Simulation summary

Li2O (space group Fm-3m), +1% uniaxial strain along [001] by PET-MAD-S 1.6 (machine-learned potential) => atomic volume 8.0 Å³/atom [measured: unstrained Li2O (Fm-3m): volume 8.18 Å³/atom (diffraction)]
NiAs-type scandium monotelluride, +1.5% uniaxial strain along [11-20] by PBEsol => atomic volume 24.7 Å³/atom
PdAl<sub>4</sub>Si (space group P4/mmm) by r2SCAN+rVV10 => atomic volume 17.3 Å³/atom
ordered Rb<sub>0.5</sub>K<sub>0.5</sub>Br (space group Fm-3m) by PET-MAD-S 1.6 (machine-learned potential) => atomic volume 33.6 Å³/atom